SnTi2O6 (C222) / GW (G0W0@PBE) / calculated smallest direct gap 5.709 eV
GeSi11 (P3m1) / DFT (LDA) / energy of formation 0.00 eV/atom
TiO2 (titanium(IV) oxide) (P6222) / DFT-PBEsol / density 2.240 g/cm³ / mean distance to the nearest neighbour 1.810 Å / lattice constant a 5.715 Å / lattice constant c 6.279 Å / mean distance from the Ti site to its 4 nearest neighbours 1.810 Å; vs experiment: TiO2 (rutile, P42/mnm): density = 4.25 g/cm³ (synthetic)
Ni3Co3Al2 (P-6m2), on the lattice of Ir3Co3Al2 / DFT-PBEsol / net moment 0.58 μB/atom
Cu (copper) (Fm-3m) / DFT-PBE / elastic constant C44 77.72 GPa / Poisson's ratio (Hill average) 0.338 / longitudinal speed of sound in a polycrystal 4.830 km/s / transverse speed of sound in a polycrystal 2.390 km/s / elastic Debye temperature 348.9 K; vs experiment: C44 = 75 GPa (from elastic measurements), Poisson's ratio = 0.34 (fcc, 293 K), longitudinal speed of sound = 4700 m/s (mean value), transverse speed of sound = 2250 m/s (polycrystal, ultrasonic), Debye temperature = 315 K (fcc)
Zn2SrSi2 (Imm2) / DFT-PBE / lattice constant a 4.268 Å / lattice constant b 4.426 Å / lattice constant c 10.37 Å / density 4.656 g/cm³ / mean distance to the nearest neighbour 2.672 Å
C (carbon), 2D slab, biaxial in-plane strain ε = +1.2% / LCBOP (force field) / energy relative to the unstrained cell 9.077 meV/atom / mean in-plane stress, positive in tension 4.464 N/m
ZrHf2Se6, 2D slab, biaxial in-plane strain ε = +1.5% / DFT-PBEsol / calculated band gap 0.57 eV
MgSnBi2 (R3m) / DFT-PBE / volume 38.4 Å³/atom
Na2K2OI2 (I4/mmm), +1.2% biaxial strain parallel to (001) / DFT-PBEsol / mean in-plane stress, positive in tension 0.352 GPa
Lu4O3S3 (Cm) / revPBE+D3(BJ) / mean electron mass 1.18 m_e
ordered Sn1.25Ge0.75Pb (P3m1) / DFT-PBEsol / energy of formation 0.22 eV/atom
Mg3SbBi (P3m1), +0.8% biaxial strain in the (0001) plane / MACE-MPA-0 (machine-learned potential) (remark: without LO-TO splitting) / top optical phonon 215 cm-1
NiPt5Co2Si8 (Cm) / DFT (LDA) / calculated band gap 0.00 eV
TiSiO4 (titanium orthosilicate) (C2) / MS2 / calculated band gap 4.31 eV
YAlO3 (yttrium monoaluminate) (R32), -1% biaxial strain parallel to (0001) / DFT-r2SCAN / energy relative to the unstrained cell 2.810 meV/atom / mean in-plane stress, positive in tension -3.759 GPa
ordered Mg0.5Zn0.5O (P-4m2), +0.5% biaxial strain parallel to (001) / WC / energy relative to the unstrained cell 0.093 meV/atom / mean in-plane stress, positive in tension 0.483 GPa
HFeO2 (Pmn21), +6.75% shear strain between [100] and [001] / DFT (LDA) / calculated band gap 0.00 eV
perovskite KMgF3 (Pm-3m) / DFT-PBEsol / Poisson's ratio (Hill average) 0.236 / longitudinal speed of sound in a polycrystal 6.576 km/s / transverse speed of sound in a polycrystal 3.867 km/s / elastic Debye temperature 546.7 K; vs experiment: Poisson's ratio = 0.233 (perovskite, single crystal, 293 K, Hill average of single-crystal constants, ultrasonic pulse), longitudinal speed of sound = 6.669 km/s (perovskite, single crystal, 293 K, Hill average of single-crystal constants, ultrasonic pulse), transverse speed of sound = 3.87 km/s (perovskite structure, polycrystal), Debye temperature = 570 K (120 K, from elastic constants, VRH average of Reshchikova's)
MoWS3Se (P3m1), applied [1-100]–[11-20] shear of +2.25% / PBE+D3(BJ) / mean distance to the nearest neighbour 2.417 Å / shortest distance from Se to its first shell of neighbours 2.511 Å / longest distance from Se to its first shell of neighbours 2.527 Å
Mn2PI (R-3m) / PET-OMat-S (machine-learned potential) / energy of formation -0.16 eV/atom
ordered Sn0.5Ge0.5Se2 (P-3m1) / PBE+D3(BJ) / volume 23.8 Å³/atom
NbTiCSi (R3m), 6 GPa / SevenNet-0 (machine-learned potential) / volume 13.1 Å³/atom
PtW3 (Pm-3m), with the lattice vectors of Fe3Pt / DFT-PBE / density of states within about 0.2 eV of the Fermi level 0.600 states/eV per atom / mean Fermi velocity 8.101 10⁵ m/s